Simulation summary

Crystal & Space group & System & Theory & Result & measured \\
\hline
InGaPSb & Pmm2 & -2.4% biaxial strain in the (100) plane & PBE & cell volume per atom 27.2 Å3/atom & - \\
CuMg$_4$As$_3$ & P$\bar{6}$m2 & - & PBE+D3 & density of states within about 0.2 eV of the Fermi energy 0.167 states/eV per atom & - \\
Mg$_9$Tb$_{11}$Ni$_4$ & Cmmm & - & PBE & cell volume per atom 24.4 Å3/atom & - \\
ordered In$_{0.25}$Ga$_{0.25}$Al$_{0.5}$N & I-4 & -2.4% strain applied along the [100] axis & LDA & lowest Γ-point phonon frequency excluding acoustic modes (imaginary reported as negative) 176.9 cm-1; average electronic part of the relative permittivity 5.498; directionally averaged long-wavelength refractive index 2.345 & - \\
Ti$_3$Si$_3$N$_8$ & P$\bar{6}$ & - & PET-OMAD-S+D3(BJ) (machine-learned potential) & compression modulus 177 GPa & - \\
In$_2$SeS & R3m & - & LDA & formation energy -0.53 eV atom⁻¹ & - \\
Al$_5$P$_3$As$_2$ & R3m & - & PBEsol & cell volume per atom 21.4 Å3/atom & - \\
Ba3HfTi2O9 & Pmm2 & -0.8% uniaxial strain along [010] & r2SCAN & cell volume per atom 13.5 Å3/atom & - \\
AlSb & F-43m & - & optB86b-vdW & Voigt–Reuss–Hill shear modulus 28.38 GPa; Hill Young's modulus E$_H$ 72.00 GPa; stiffness matrix element C11 77.96 GPa; stiffness matrix element C12 38.73 GPa; stiffness matrix element C44 36.36 GPa & shear modulus = 31.1 GPa (zincblende, isotropic polycrystal average), Young's modulus = 83 GPa (polycrystal, 298 K), C11 = 87.69 GPa (zinc blende, 300 K), C12 = 44.2 GPa (ZnS type, single crystal, adiabatic), C44 = 41.55 GPa (sphalerite, 300 K, ultrasonic wave propagation) \\
TiPdSi$_2$ & Pmc2$_1$ & - & PBE & formation energy -0.49 eV atom⁻¹ & - \\
3R-WS2 & R3m & at 3 GPa & MACE-MPA-0+D3(BJ) (machine-learned potential) & cell volume per atom 16.8 Å3/atom & WS2 (R3m) at ambient pressure: volume = 17.74 Å³/atom (diffraction) \\
Li$_2$Nb$_3$S$_6$Te & Amm2 & - & PET-OMAD-S (machine-learned potential) & lowest Γ-point phonon frequency excluding acoustic modes (imaginary reported as negative) 45.26 cm-1 & - \\
Cr3Se4 & C2/m & on the lattice of Cr3Te4 & PBE & ⟨d$_{NN}$⟩ 2.645 Å; mean distance between the Se site and its first-shell neighbors 2.744 Å & - \\
lead(II) oxide & - & sheet & HSE06 & electron affinity (EA) 1.77 eV & - \\
VPtS$_2$Se$_2$ & P3m1 & - & PBE+D3(BJ) & cell volume per atom 19.2 Å3/atom & - \\
face-centered cubic yttrium & - & - & PBEsol & density 4.805 g cm⁻³; ⟨d$_{NN}$⟩ 3.516 Å; a 4.972 Å; mean Y-site bond distance (CN = 12) 3.516 Å & Y (P63/mmc): density = 4.457 g/cm³ (given as specific gravity) \\
Ca$_3$TiO$_5$ & I4/mcm & - & MACE-MPA-0 (machine-learned potential) & lowest Γ-point phonon frequency excluding acoustic modes (imaginary reported as negative) -156.3 cm-1 & - \\
YTlO$_3$ & R32 & - & r2SCAN+D3(BJ) & lowest Γ-point phonon frequency excluding acoustic modes (imaginary reported as negative) 104.9 cm-1 & - \\
zinc metasilicate & R32 & +4.5% uniaxial strain along [11-20] & MACE-MPA-0 (machine-learned potential) & cell volume per atom 9.3 Å3/atom & unstrained ZnSiO3 (C2/c): volume = 11.05 Å³/atom (diffraction) \\
pyrite-type palladium disulfide & Pa$\bar{3}$ & - & PBE+D3(BJ) & density of states within about 0.4 eV of the Fermi energy 0.563 states/eV per atom; ΔE relative to Pbca 15.65 meV per atom & - \\
GeBi$_2$Sb$_2$Te$_7$ & P$\bar{3}$m1 & +0.5% biaxial strain in the (0001) plane & rev-vdW-DF2 & strain energy per atom 0.287 meV per atom; ⟨σ$_∥$⟩ (tension positive) 0.336 GPa & - \\
ScGa$_3$Al$_4$N$_8$ & Cm & - & r2SCAN & density 4.368 g cm⁻³; ⟨d$_{NN}$⟩ 1.910 Å; a 21.17 Å; unit-cell edge length b 3.183 Å; cell parameter along the c axis 5.542 Å; lattice angle β of the conventional cell 105.2 ° & - \\
Zn$_3$InScO$_6$ & R3m & - & MACE-MPA-0+D3(BJ) (machine-learned potential) & formation energy -2.02 eV atom⁻¹ & - \\
beryllium carbide & Fm$\bar{3}$m & -1.5% uniaxial strain along [110] & PW91 & calculated electronic band gap 1.15 eV & - \\
Sn$_4$Ge$_2$SeTe$_5$ & P3m1 & +3% biaxial strain in the (0001) plane & PBEsol & cell volume per atom 29.4 Å3/atom & - \\
NiAs-type manganese selenide & - & -1% biaxial strain in the (0001) plane & LDA & maximum spin magnetic moment on a single atom 3.869 μB; strain energy per atom 1.264 meV per atom; ⟨σ$_∥$⟩ (tension positive) -1.159 GPa & - \\
zinc-blende GaP & F-43m & - & r2SCAN+D3(BJ)-ATM & static dielectric constant 11.3 & static permittivity = 11.1 (zincblende, 300 K) \\
SnSi4C5 & P3m1 & - & PET-MAD-S 1.6 (machine-learned potential) & cell volume per atom 11.5 Å3/atom & - \\
InGa3As4 & Amm2 & - & r2SCAN & lowest Γ-point phonon frequency excluding acoustic modes (imaginary reported as negative) 49.05 cm-1 & - \\
Ni$_2$GeSi & Pmn2$_1$ & - & revPBE & density of states within about 0.2 eV of the Fermi energy 0.279 states/eV per atom & - \\
Ti2NbTa2C5 & R3m & -1.5% uniaxial strain along [0001] & PBEsol & cell volume per atom 10.5 Å3/atom & - \\
RbAu5 & P6/mmm & on the lattice of KAu5 & SCAN & density of states within about 0.2 eV of the Fermi energy 0.199 states/eV per atom & - \\